Calculated properties

## tetradymite-type Sb2Te2Se in R-3m
evGW0 from r²SCAN results
minimum direct band gap (evGW0): 0.39 eV
lab value: band gap 0.34 eV (296 K, optical transmission)

## Ge(TeO3)2 in P21/c
G0W0 with the Bethe-Salpeter equation (from r²SCAN) results
computed optical bandgap at the G0W0/BSE level: 5.39 eV
lowest G₀W₀-BSE excitation energy at Q = 0: 5.43 eV
computed exciton binding energy included in the optical gap: 0.89 eV

## ZrTi5N2 in P3m1
r2SCAN results
net magnetic moment μ: 0.00 μB/atom

## Hf11N12 in P-1
r²SCAN+rVV10 results
mass per unit volume: 12.96 g/cm³
energy above the lowest-energy combination of other phases: -1 meV atom⁻¹
cohesive energy Ec: 7.69 eV/atom
density of states at the Fermi energy: 0.21 per eV per atom

## Mg4Te3S in Pmm2, (100) surface
r²SCAN+rVV10 results
surface energy γ: 0.49 J m-2

## h-boron nitride
r²SCAN+rVV10 results
bulk modulus: 145 GPa
lab value: bulk modulus 36.5 GPa (hexagonal (graphite-like), 300 K)

## CsCuPtSe5 in P21/m
the study of doping limits (r²SCAN+rVV10, against HSE06's band edges) results
p-type doping limit relative to the valence band maximum: 0.87 eV
n-type Fermi-level limit below EC: 0.95 eV

## Pd8Au2Tl in C2/m, (112) surface
r2SCAN results
surface energy γ: 1.29 J m-2

## TiGeO3 in R-3
r²SCAN+U+rVV10 results
net magnetic moment μ: 0.00 μB/atom

## LiScS2 in R-3m
HSE06 results
net magnetic moment μ: 0.00 μB/atom

## CaLa2Sb2 in P4/mbm, (100) surface
RPBE results
RPBE ΔE_ads(*H): -0.73 eV
adsorption energy of OH calculated with the RPBE functional: -2.23 eV
ΔE_H* − ΔE_OH* from RPBE: 1.51 eV

## Zr4Ni3As8 in P-4m2
HSE06 results
computed band gap Eg: 0.00 eV

## Cu16Zn8HfSi7S32 in Cm
r²SCANh results
volume per atom: 18.2 Å³ per atom

## ecandrewsite (zinc metatitanate)
r2SCAN results
modulus of rigidity: 63 GPa
Young's modulus (Y): 170 GPa

## TmWC2 in Pnma
r2SCAN results
heat of formation: -0.45 eV/atom

## MnSnI4 in P2/c
r²SCAN+U+rVV10 results
modulus of rigidity: 8 GPa
Young's modulus (Y): 21 GPa

## MgPdGa in Pnma
r2SCAN results
mass per unit volume: 6.75 g/cm³
cohesive energy Ec: 3.48 eV/atom
density of states at the Fermi energy: 0.288 per eV per atom

## L10 PtCd, (100) surface
r2SCAN results
surface energy γ: 1.31 J m-2

## yttrium trinitrate (Y(NO3)3) in P21/c
r²SCAN+rVV10 results
volume per atom: 12.2 Å³ per atom

## SmAuCd in P-62m
r2SCAN results
minimum anti-site pair energy: 0.48 eV

## BiB3O6 in Pca21
r2SCAN results
net magnetic moment μ: 0.00 μB/atom

## Sr2CuSi in Amm2
r2SCAN results
site magnetic moment (max.): 0.05 μB
magnetization: 0.05 T
unsigned degree of spin polarisation at EF: 17 %

## Zr7TcO16 in P1
r2SCAN results
site magnetic moment (max.): 1.70 μB
magnetization: 0.00 T
energy of the lowest non-ferromagnetic order relative to the ferromagnetic state: -2 meV per magnetic atom

## Sc2GeP in Cmcm, (010) surface, sites: 1
RPA, on RPBE's structures results
ΔE_O* (RPA): -1.61 eV
ΔE_S* (RPA): -1.93 eV
RPA adsorption energy difference ΔE_O* − ΔE_S*: 0.32 eV

## ordered CuGaTe1.5S0.5 in C2, iron-for-copper substitution
the study of a defect (r²SCAN+rVV10, along one configuration coordinate) results
full width at half-maximum (FWHM) of the defect-related PL band at 300 K: 0.20 eV
HR factor of the defect: 6.5

## V2Co21B6 in Fm-3m
r2SCAN results
net magnetic moment μ: 0.86 μB/atom

## ErCoGe2 in Cmcm
r2SCAN results
heat of formation: -0.59 eV/atom

## chalcopyrite BeSiAs2 in I-42d
r2SCAN results
heat of formation: -0.30 eV/atom

## HfTaN in P4/nmm
r2SCAN results
modulus of rigidity: 123 GPa
Young's modulus (Y): 314 GPa

## Bi2PdO4 in P4/ncc
HSE06 results
computed minimum direct band gap: 2.12 eV

## MoN in P63/mmc
r2SCAN results
net magnetic moment μ: 0.00 μB/atom

## La3HgO2 in P-3m1, (01-12) surface
r2SCAN results
vacuum work function: 2.29 eV